zinc-blende GaN in F-43m by r2SCAN+D4 -> polycrystalline Poisson's ratio ν (Hill average) 0.260, empirically estimated Vickers hardness 17.58 GPa, longitudinal wave speed c_L in a polycrystal 7.647 km/s, polycrystalline shear wave velocity 4.354 km/s, Debye temperature derived from elastic moduli 641.7 K [measured: Knoop hardness 1830 kgf/mm², or 17.95 GPa (zincblende); GaN (P63mc): Poisson's ratio 0.23 (biaxial strain, survey of literature data, x-ray lattice strain), longitudinal speed of sound 7.799 km/s (single crystal, average of measured single-crystal elastic constants), transverse speed of sound 4.444 km/s (single crystal, average of measured single-crystal elastic constants); GaN (wurtzite, P63mc): Debye temperature 600 K]
MnP-type NiSi in Pnma, orthorhombic, (100) in-plane biaxial strain of +1.2% by GGA-PBE -> N(E) within ~0.2 eV of E_F 0.293 states/eV per atom, E_strained − E_unstrained 2.875 meV atom⁻¹, mean in-plane normal stress in the tension-positive convention 3.311 GPa
In4Ga4S3Se5 in P3m1, +6.75% shear strain between [1-100] and [0001] by RPBE+D3 (remark: doubtful: the cell's symmetry or starting geometry may have kept it from a lower structure) -> effective mass of electrons 0.14 m₀
Dy2MnRu in P3c1 by GGA-PBE -> E_form -0.1 eV/atom
CdZnTe2 in P3m1, trigonal by mBJ -> directionally averaged hole effective mass (harmonic mean) 0.373 m₀
SnSi3Ge4 in Amm2, orthorhombic, -3% biaxial strain in (001), no Poisson relaxation by GGA-PBE (remark: without LO-TO splitting) -> maximum zone-center phonon frequency (no LO-TO splitting) 407 1/cm
osbornite (TiN) by WC -> bulk modulus B 294 GPa [measured: bulk modulus 277 GPa]
FeSb2 in Pnnm, orthorhombic, Pnn2 prior to structural relaxation by GGA-PBEsol -> mean atomic volume 19 A^3/atom [measured: volume 20.32 Å³/atom (diffraction)]
WGeSi in Cmcm, orthorhombic, ε_[100] = +0.8%, uniaxial by LDA -> E_strained − E_unstrained 1.176 meV atom⁻¹, uniaxial stress (tension positive) 3.459 GPa
Zr2InSi in P63/mmc, hexagonal by r²SCAN -> N(E) within ~0.2 eV of E_F 0.540 states/eV per atom
3R-GaSe, (0001) in-plane biaxial strain of -3% by PBE+D3(BJ) -> static dielectric constant 10 [measured: unstrained GaSe (phase not stated): static permittivity 6.2 (along c)]
Li6S2HI in C2, monoclinic, (001) in-plane biaxial strain of +1.5% by r2SCAN+D4 -> computed smallest direct gap 4.229 eV
cubic CsPbF3, (001) in-plane biaxial strain of -1% by LDA -> E_strained − E_unstrained 2.328 meV atom⁻¹, mean in-plane normal stress in the tension-positive convention -1.477 GPa
Zr2Si4CGe5 in P3m1, trigonal by PET-OMat-S (machine-learned potential) -> E_form 0.3 eV/atom
CuNi4GaSe8 in F-43m, cubic, +1.5% biaxial strain in (110), no Poisson relaxation by GGA-PBEsol -> nearest-neighbor distance averaged over all atoms 2.413 Å, minimum first-shell distance around Cu 2.416 Å, distance from copper to the furthest atom in its first coordination sphere 2.423 Å
NiSi2 in Fm-3m, cubic by GGA-PBE -> N(E) within ~0.2 eV of E_F 0.298 states/eV per atom, Fermi-surface average of v_F 6.910 10⁵ m/s, Hill-averaged shear modulus G_H 47.19 GPa, Hill Young's modulus E_H 127.6 GPa, stiffness matrix element C11 178.8 GPa, stiffness matrix element C12 125.7 GPa
BaHgF4 in R-3m by PET-MAD-S 1.6 (machine-learned potential) -> stiffness matrix element C44 24.85 GPa
KLaZr2O6 in Amm2 by GGA-PBEsol -> computed band gap E_g 3.2 eV
VSnSe4 in P-3m1, trigonal by rev-vdW-DF2 (remark: doubtful: it includes the strain energy of another functional's geometry) -> E_form -0.4 eV/atom
TaNb3Se6 in Pm, monoclinic, (001) in-plane biaxial strain of -1% by GGA-PBEsol -> mean atomic volume 19 A^3/atom
InCuO in C2/c, monoclinic, P = 10 GPa by r²SCAN -> distance from oxygen to the furthest atom in its first coordination sphere 1.835 Å, (V − V_0)/V_0 -15.68 %
Na4Br3Cl in Pm-3m, -1% biaxial strain in the (001) plane by GGA-PBEsol -> mean atomic volume 25 A^3/atom
MoReSe4 in P-6m2, hexagonal by r²SCAN (remark: doubtful: it includes the strain energy of another functional's geometry) -> E_form -0.4 eV/atom
V2Co9Ni12C6 in Fm-3m, cubic by GGA-PBE -> E_form 0.0 eV/atom
hexagonal diamond Si in P63/mmc, hexagonal by GGA-PBEsol (remark: without LO-TO splitting) -> maximum zone-center phonon frequency (no LO-TO splitting) 504 1/cm [measured: highest zone-centre phonon 516 cm⁻¹ (4-layer polytype, powder, Raman at room temperature)]
CuAuSn8 in C222 by LAK -> N(E) within ~0.2 eV of E_F 0.407 states/eV per atom
wurtzite CuCl in P63mc by PBE+D4 -> stiffness matrix element C33 87.09 GPa, stiffness matrix element C44 9.93 GPa, polycrystalline Poisson's ratio ν (Hill average) 0.410, longitudinal wave speed c_L in a polycrystal 3.930 km/s, polycrystalline shear wave velocity 1.533 km/s, Debye temperature derived from elastic moduli 192.6 K [measured: CuCl (sphalerite, F-43m): Debye temperature 240 K (300 K); CuCl (zincblende, F-43m): Poisson's ratio 0.396 (Hill average from single-crystal stiffnesses, ultrasonic pulse), longitudinal speed of sound 3.512 km/s (Hill average from single-crystal stiffnesses, ultrasonic pulse), transverse speed of sound 1.456 km/s (Hill average from single-crystal stiffnesses, ultrasonic pulse)]
TlPbI3 in Pm-3m, cubic by GGA-PBEsol -> Hill-averaged shear modulus G_H 6.02 GPa, Hill Young's modulus E_H 16.26 GPa, stiffness matrix element C11 46.56 GPa, stiffness matrix element C12 4.04 GPa, stiffness matrix element C44 1.62 GPa, polycrystalline Poisson's ratio ν (Hill average) 0.351
CoCuSn2 in P-3m1, trigonal, (11-20) in-plane biaxial strain of -2.4% by GGA-PBEsol -> unit-cell edge length a 3.929 Å, lattice parameter c 4.922 Å, theoretical density 8.866 g cm⁻³, nearest-neighbor distance averaged over all atoms 2.505 Å, minimum first-shell distance around Cu 2.461 Å, distance from copper to the furthest atom in its first coordination sphere 2.660 Å
Ga6N2As3Sb in P3m1, trigonal by LDA -> mean atomic volume 19 A^3/atom
Zr2Co2In in P4/mbm, tetragonal by PET-OMat-S (machine-learned potential) -> E_form -0.4 eV/atom
TiSn3S8 in R-3m by HSE -> computed smallest direct gap 1.370 eV